Calculated properties

## cesium triiodide (CsI₃) in R-3m, #166
LDA results
V/N: 41.9 Å³/atom
expt.: CsI3 (Pnma): volume 47.45 Å³/atom (diffraction)